First-principles data

Crystal  Space group  Method  Calculated min. direct gap [eV]  Calculated fundamental gap including spin–orbit effects [eV]  measured
Ag2Nb4O11  R-3c  HSE06 hybrid DFT  3.60  3.54  Ag2Nb4O11 (R3c): smallest direct gap 3.3 eV (powder, UV-visible diffuse reflectance), band gap 3.1 eV
InAsO<sub>3</sub>  R3m  HSE06 hybrid DFT  4.98  4.29  -